YMgB₄ [P6/mmm], 1/1 superlattice; DFT-LDA; volume 10.4 Å³/atom
Mg2Ge4S3Se3 [Cm]; r2SCAN meta-GGA; volume 21.3 Å³/atom
WMoSi2C4 [P3m1]; HISS; volume 11.2 Å³/atom
Ti₂MoB₂ [P4/mbm]; rev-vdW-DF2; volume 11.4 Å³/atom
RuCu [P4mm]; r2SCAN meta-GGA; volume 12.7 Å³/atom
LiZrPtGa [F-43m]; PET-MAD-S 1.6 (machine-learned potential); volume 15.8 Å³/atom
AgAlSnS₄ [I4̄], (001) biaxial strain, ε = -0.8%; DFT-LDA; volume 22.1 Å³/atom
ordered Hf₀.₅Zr₀.₅SeTe [P3m1]; DFT-LDA; volume 25.7 Å³/atom
In₂AsN [P4/mmm], P = 2 GPa; GGA-PBEsol; volume 17.6 Å³/atom
TiSi2Se6 [P-31m]; LAK; volume 21.3 Å³/atom
BaAuGe [P6̄m2]; HSE06 hybrid DFT; volume 28.5 Å³/atom
trigonal Se [P3₁21], uniaxial strain ε = +1% along [0001]; rVV10; volume 26.7 Å³/atom; vs experimental value: unstrained Se (P3221): volume 27.10 Å³/atom (diffraction)